{"compound": "HgBaO2", "space_group": "P2_12_12", "method": "r²SCAN+rVV10", "density ρ [g/cm³]": 7.87, "atomisation energy per atom [eV per atom]": 3.94}
{"compound": "Sn2BO3Br", "space_group": "P321", "system": "gap: HSE06, wavelength: 589, thickness: 500", "method": "r²SCAN+rVV10 with independent particles and HSE06's gap, at 589 nm", "index of refraction at λ = 589 nm (if hν is below the direct bandgap)": 2.28, "birefringence Δn at 589 nm for a photon energy below the direct gap": 0.116}
{"compound": "MgBi2O6", "space_group": "P4_2/mnm", "method": "r²SCAN", "density ρ [g/cm³]": 7.81, "energy above the convex hull of competing phases [meV per atom]": 14, "atomisation energy per atom [eV per atom]": 3.98}
{"compound": "Cu2TeS3", "space_group": "Cc", "method": "DD-r²SCANH with spin-orbit coupling", "minimum direct energy gap less the fundamental gap with the dielectric-dependent hybrid DD-r²SCANH [eV]": 0.23}
{"compound": "PtCaO3", "space_group": "Cmcm", "method": "r²SCAN", "average volume per atom [A^3/atom]": 11, "expt.": "volume = 11.40 Å³/atom (diffraction)"}
{"compound": "MoBi2O6", "space_group": "Aea2", "method": "r²SCAN, of the electrons alone, at long wavelengths", "refr. index": 2.410, "n_max − n_min": 0.099}
{"compound": "GeSiO4", "space_group": "Cmmm", "method": "r²SCAN", "density ρ [g/cm³]": 5.35, "atomisation energy per atom [eV per atom]": 5.64}
{"compound": "AgKI2", "space_group": "Cmc2_1", "method": "r²SCAN+rVV10", "dn_avg/dP [10⁻³ per GPa]": 44.78, "largest stress-optical coefficient [per TPa]": 42.39, "highest AO figure of merit for longitudinal acoustic waves [10⁻¹⁵ s³/kg]": 76.2, "largest Brillouin scattering figure of merit n⁷p²/ρv [10⁻⁹ m² s/kg]": 801}